Calculated properties

With r2SCAN, we obtain for monoclinic gallia an average volume per atom of 10.5 Å^3/atom. Experiment gives it a volume of 10.44 Å³/atom (273 K, diffraction). Calculations on LaFeF6 [Fm-3m] (-1.6% biaxial strain in the (110) plane) with PET-OMat-S (machine-learned potential) yield an average volume per atom of 19.4 Å^3/atom. With r2SCAN-L, we obtain for ZrTi3N2S2 [P3m1] an average volume per atom of 12.9 Å^3/atom. With r2SCAN, we obtain for wurtzite ZnTe [P63mc] (-1.5% uniaxial strain along [11-20]) an average volume per atom of 28.4 Å^3/atom. Measurements on unstrained ZnTe (P63mc) find a volume of 27.59 Å³/atom (diffraction). Calculations on Pb2Na2S3 [C2/m, #12] (under uniaxial strain of -0.75% in the [001] direction) with PBEsol yield an average volume per atom of 28.1 Å^3/atom. Calculations on W2RuPt [I4/mmm] with PBEsol yield an average volume per atom of 14.7 Å^3/atom. Calculations on SnZn8Ge3O16 [Cm, #8] with HSE06 yield an average volume per atom of 10.9 Å^3/atom. Calculations on CdZn2Se2S [Cc] with PET-MAD-S 1.6 (machine-learned potential) yield an average volume per atom of 23.5 Å^3/atom. Calculations on Al4GaInP2Sb4 [Cm, #8] with PBEsol yield an average volume per atom of 26.7 Å^3/atom. With MS-B86bl, we obtain for TlY2CsSe4 [P-6m2, #187] (under uniaxial strain of -0.5% in the [0001] direction) an average volume per atom of 31.6 Å^3/atom. Calculations on Ni2YBaSi2 [P4mm, #99] with r2SCAN (remark: doubtful: it relaxed to a cell whose proportions differ from the given one's by over 8%) yield an average volume per atom of 22.3 Å^3/atom. With optB86b-vdW+U, we obtain for ZnMgSSe [R3m, #160] an average volume per atom of 22.7 Å^3/atom. Calculations on Sc3VN4 [Cmmm] with r2SCAN yield an average volume per atom of 10.7 Å^3/atom. Calculations on KLiTlSb [R3m] with PBEsol yield an average volume per atom of 31.4 Å^3/atom. With HSE06+D3, we obtain for Bi4Sb2S3 [P-3m1, #164] an average volume per atom of 28.5 Å^3/atom. Calculations on AlB3As4 [R3m, #160] (under 10 GPa pressure) with PBEsol yield an average volume per atom of 14.4 Å^3/atom.